Computed values

Within GGA-PBEsol, Ti$_{2}$ZrC$_{3}$ (titanium zirconium carbide) [P$\bar{3}$m1] is found to have a DOS near E$_{F}$ (about ±0.2 eV) of 0.151 states/eV per atom, a ħω_p (directional average) of 3.470 eV, an ab-plane unscreened plasma frequency of 3.376 eV, a Drude ħω_p (c-axis component) of 3.651 eV, a mean ρ$_{0}$ × λ over crystal directions of 25.30 10⁻¹⁶ Ω m² and an ab-plane ρ × λ of 27.37 10⁻¹⁶ Ω m².
Within GGA-PBEsol, AlB2-type ZrB$_{2}$ [P6/mmm] (under uniaxial strain of +1.6% in the [11$\bar{2}$0] direction) is found to have a DOS near E$_{F}$ (about ±0.2 eV) of 0.101 states/eV per atom, a ħω_p (directional average) of 4.327 eV, a mean ρ$_{0}$ × λ over crystal directions of 23.66 10⁻¹⁶ Ω m², a strain energy of 4.341 meV/atom and a σ (uniaxial, tension positive) of 8.466 GPa.
Ga$_{2}$AlAs$_{3}$ (gallium aluminum arsenide) [I$\bar{4}$m2] was studied in rSCAN, where its atomic volume equals 22.9 Å³ per atom.
Nb$_{2}$VN$_{3}$ (niobium vanadium nitride) [P$\bar{6}$m2] was studied in RPBE, where its computed band gap E$_{g}$ equals 0.00 eV.
TaNbP$_{2}$ (tantalum niobium phosphide) [P$\bar{6}$m2] was studied in MACE-MPA-0 (machine-learned potential), where its formation enthalpy equals -0.92 eV atom⁻¹.
Within PET-MAD-S 1.6 (machine-learned potential), TiOs [Pm-3m] (on the lattice of HfOs) is found to have a G$_{VRH}$ of 74.95 GPa, an aggregate Young's modulus Y (VRH) of 192.8 GPa, an elastic tensor component C$_{11}$ of 330.3 GPa, an elastic tensor component C$_{12}$ of 60.09 GPa, an elastic tensor component C$_{44}$ of 49.42 GPa and a Poisson's ratio from the Hill-averaged bulk and shear moduli of 0.286.
Within DFT-LDA, zinc-blende CdTe [F-43m] (+2% biaxial strain in the (001) plane, other dimensions held) is found to have a lowest optical phonon frequency at Γ (imaginary shown as negative) of 137.4 cm^-1.
Within PET-OMAD-S (machine-learned potential), löllingite (FeAs$_{2}$) (under 5 GPa pressure) is found to have an isotropic average of the lattice thermal conductivity tensor at 300 K of 40.27 W m⁻¹ K⁻¹ and an average κ$_{L}$ at 300 K (isotopically pure) of 40.50 W m⁻¹ K⁻¹.
In the lab, SnMg2 (Fm-3m) shows a highest zone-centre phonon of 221 cm⁻¹ (antifluorite, ceramic, 300 K, Raman spectroscopy). Within revPBE, antifluorite SnMg$_{2}$ [Fm$\bar{3}$m] (remark: without LO-TO splitting) is found to have a maximum zone-center phonon frequency (no LO-TO splitting) of 237 cm^-1.
Experimentally, LaRhSi3 (I4mm) has an electron–phonon coupling constant of 0.5 (BaNiSn3 type, by McMillan's formula). Within GGA-PBEsol, LaRhSi$_{3}$ (lanthanum rhodium silicide) [I4mm] is found to have a phonon-induced electrical resistivity parallel to the basal plane at 300 K of 26.39 μΩ·cm, a ρ$_{c}$ (phonon-limited, 300 K) of 31.26 μΩ·cm, an electron-phonon coupling strength λ of 0.448 and a mean free path l$_{e}$ of conduction electrons at 300 K of 6.843 nm.
As measured, Ta3Au (Pm-3n) has a volume of 17.78 Å³/atom (diffraction). A15 Ta3Au [Pm-3n] was studied in DFT-LDA, where its atomic volume equals 17.0 Å³ per atom.
Within DFT-LDA, K4ZnAs2 [R-3m] (+1% biaxial strain in the (0001) plane) (remark: without LO-TO splitting) is found to have a maximum zone-center phonon frequency (no LO-TO splitting) of 336 cm^-1.
chalcopyrite GaCuTe$_{2}$ was studied in GGA-PBEsol (remark: without LO-TO splitting), where its maximum zone-center phonon frequency (no LO-TO splitting) equals 205 cm^-1.
Within WC, bcc Bi is found to have a DOS near E$_{F}$ (about ±0.4 eV) of 0.645 states/eV per atom.
intermetallic YAg$_{2}$ [I4/mmm] was studied in GGA-PBE, where its lowest optical phonon frequency at Γ (imaginary shown as negative) equals 99.10 cm^-1.
When unstrained BAs (F-43m) is measured, the smallest direct gap is 4.12 eV (298 K, ellipsometry). cubic BAs [F-43m] (+2.4% biaxial strain in the (001) plane) was studied in DFT-LDA, where its computed lowest direct band-gap energy E$_{dir}$ equals 2.841 eV.